Computed values

Crystal	Symmetry	Theory	Bulk modulus [GPa]	experiment
YVO4	I41/amd	DFT-PBEsol	138	bulk modulus = 130 GPa (powder, high-pressure X-ray diffraction in nitrogen)
orthorhombic Cu2GeHgS2Te2	No. 42	DFT-PBEsol	63	-
Nowotny–Juza AsLiMg	-	PET-OMAD-S (machine-learned potential)	51	-
cubic FH3Sr2	No. 224	DFT (r2SCAN)	46	-
rhombohedral TaV4	No. 166	DFT-PBEsol	197	-
tetragonal ordered AgCl0.75Br0.25	No. 121	DFT-PBEsol	38	-
monoclinic AlB2CrMn	No. 12	PET-OMat-S (machine-learned potential)	210	-
half-Heusler TiRhSb	F-43m	DFT (LDA)	167	-
tetragonal ordered Hg0.5Mg0.5Se0.75Te0.25	No. 115	DFT (LDA)	50	-
tetragonal ordered GaAs0.25P0.5Sb0.25	No. 82	GFN1-xTB (tight binding)	63	-
monoclinic ordered PdSi0.5Ge0.5S3	No. 8	rVV10	30	-
monoclinic Ag3InLa2	No. 8	PET-OMat-S (machine-learned potential)	52	-
trigonal Sb2SeY3	No. 164	DFT-PBEsol	71	-
monoclinic N4TaV2Zr	No. 10	SevenNet-0 (machine-learned potential)	259	-
tetragonal TiW3	No. 123	DFT-PBEsol	267	-
Mo3Rh2Pt	P4/mmm	hybrid DFT (HSE06)	308	-
hexagonal BaSi2	No. 191	DFT-PBEsol	57	BaSi2 (Pnma): bulk modulus = 27.9 GPa
cubic CaF6K2Mg	No. 225	DFT-PBEsol	62	-
tetragonal LiSbSr	No. 129	DFT (LDA)	39	-
tetragonal Au3RhTi4	No. 139	DFT-PBEsol	177	-
ZrMoSi4C6	Pmm2	DFT-PBEsol	208	-
orthorhombic NbSi6W2	No. 21	PET-OMat-S (machine-learned potential)	201	-
rhombohedral As4HgIn4S	No. 160	SevenNet-0+D3(BJ) (machine-learned potential)	51	-
monoclinic In2N5Sc2Y	No. 12	PET-OMAD-S (machine-learned potential)	179	-